First-principles data

[DFT (PBEsol)] BaCaCuGe in R3m, No. 160 (remark: without LO-TO splitting): highest zone-center phonon = 203 cm-1
[DFT (PBEsol)] ScGa2AlN4 in Cmmm, +3% biaxial strain in the (010) plane, other dimensions held (remark: without LO-TO splitting): highest zone-center phonon = 638 cm-1
[DFT (PBEsol)] Ga₂NSb in Pmc2₁, No. 26, at 8 GPa (remark: without LO-TO splitting): highest zone-center phonon = 612 cm-1
[DFT (PBEsol)] Rh2ZnAl in Fm-3m (remark: without LO-TO splitting): highest zone-center phonon = 305 cm-1
[r2SCAN+D3(BJ)-ATM] LiIrSe₂ in P3̄m1, No. 164, on the lattice of LiIrS2 (remark: without LO-TO splitting): highest zone-center phonon = 396 cm-1
[DFT (PBEsol)] VIr in Pmma, on the lattice of CrIr (remark: without LO-TO splitting): highest zone-center phonon = 297 cm-1
[hybrid DFT (HSE06)] Pb₃ZnS₂Se₂ in R3m, No. 160, on the lattice of Pb3CdS2Se2 (remark: without LO-TO splitting): highest zone-center phonon = 235 cm-1
[PET-MAD-S 1.6 (machine-learned potential)] Ga3Al2P4As in R3m (remark: without LO-TO splitting): highest zone-center phonon = 458 cm-1
[DFT (r2SCAN)] AcAgOTe in P4/nmm (remark: without LO-TO splitting): highest zone-center phonon = 396 cm-1
[DFT (PBEsol)] Pb₆SSe₅ in C2/m, No. 12, +1% biaxial strain in the (100) plane, other dimensions held (remark: without LO-TO splitting): highest zone-center phonon = 162 cm-1
[DFT (r2SCAN)] CsKAgSb in P2₁/m, No. 11 (remark: without LO-TO splitting): highest zone-center phonon = 190 cm-1
[hybrid DFT (HSE06)] CaLa₂Ga₃ in P4/mmm, No. 123, -2.4% uniaxial strain along [001] (remark: without LO-TO splitting): highest zone-center phonon = 185 cm-1
[r2SCAN+rVV10] SiC in P-6m2, +0.5% uniaxial strain along [11-20] (remark: without LO-TO splitting): highest zone-center phonon = 1019 cm-1 [experimental value: unstrained SiC (3-layer polytype, F-43m): highest zone-centre phonon = 795 cm⁻¹ (Raman)]
[DFT (PBEsol)] Rb₂TaNbO₆ in Amm2, No. 38 (remark: without LO-TO splitting): highest zone-center phonon = 773 cm-1
[EAM (force field)] D022 TaNi₃, +2.4% biaxial strain in the (100) plane, other dimensions held (remark: without LO-TO splitting): highest zone-center phonon = 263 cm-1
[DFT (LDA)] 3R-copper gallium oxide, +0.5% biaxial strain in the (10-10) plane (remark: without LO-TO splitting): highest zone-center phonon = 732 cm-1 [experimental value: unstrained CuGaO2 (rhombohedral delafossite, R-3m): highest zone-centre phonon = 729 cm⁻¹ (Raman spectroscopy)]
[DFT (PBEsol)] MoCoAl₅ in P4/mmm, No. 123 (remark: without LO-TO splitting): highest zone-center phonon = 378 cm-1
[BEEF-vdW] Co₃CdN in Pm3̄m, No. 221 (remark: without LO-TO splitting): highest zone-center phonon = 498 cm-1
[rVV10] CNH6F in R3m, +1% biaxial strain in the (0001) plane (remark: without LO-TO splitting): highest zone-center phonon = 3049 cm-1
[hybrid DFT (HSE06)] L12 VPd₃, +2.4% biaxial strain in the (111) plane, other dimensions held (remark: not the ground state; without LO-TO splitting): highest zone-center phonon = 185 cm-1
[DFT (r2SCAN)] AuCuInGaTe₄ in I4̄, No. 82 (remark: without LO-TO splitting): highest zone-center phonon = 199 cm-1
[hybrid DFT (HSE06)] BaRh₂Sn in R3̄m, No. 166, +1.5% uniaxial strain along [0001], other dimensions held (remark: without LO-TO splitting): highest zone-center phonon = 207 cm-1
[DFT (PBEsol)] In₂Al₂As₃Sb in R3m, No. 160, +3% uniaxial strain along [1-100], other dimensions held (remark: without LO-TO splitting): highest zone-center phonon = 338 cm-1
[optPBE-vdW] orthorhombic silicon disulfide, -1.5% uniaxial strain along [100] (remark: without LO-TO splitting): highest zone-center phonon = 594 cm-1 [experimental value: unstrained SiS2 (bulk chain structure of edge-sharing tetrahedra, Ibam): highest zone-centre phonon = 630 cm⁻¹ (Raman)]
[PET-OMat-S+D3(BJ) (machine-learned potential)] Ca3SSe2 in P-3m1 (remark: without LO-TO splitting): highest zone-center phonon = 291 cm-1
[r2SCAN+D3(BJ)-ATM] C in Fd-3m, +1.12% shear strain between [001] and [110] (remark: without LO-TO splitting): highest zone-center phonon = 1343 cm-1 [experimental value: unstrained C (diamond, Fd-3m): highest zone-centre phonon = 1332 cm⁻¹ (single crystal, Raman)]
[rev-vdW-DF2] lithium iodide in P3̄m1, No. 164, -0.5% uniaxial strain along [1-100] (remark: without LO-TO splitting): highest zone-center phonon = 298 cm-1 [experimental value: LiI (Fm-3m): highest zone-centre phonon = 144 cm⁻¹ (film, far-infrared transmission)]
[DFT (r2SCAN)] Cd₅SSeTe₃ in R3m, No. 160, +1.6% uniaxial strain along [0001] (remark: without LO-TO splitting): highest zone-center phonon = 266 cm-1
[hybrid DFT (HSE06)] CaCu₄Sb₂ in R3̄m, No. 166 (remark: without LO-TO splitting): highest zone-center phonon = 189 cm-1
[hybrid DFT (HSE06)] TaCo₂Al in P4/mmm, No. 123 (remark: without LO-TO splitting): highest zone-center phonon = 360 cm-1
[SevenNet-l3i5 (machine-learned potential)] BaAg2F8 in I422 (remark: without LO-TO splitting): highest zone-center phonon = 532 cm-1
[SevenNet-0 (machine-learned potential)] Zn₂ZrO₄ in Imma, No. 74 (remark: without LO-TO splitting): highest zone-center phonon = 632 cm-1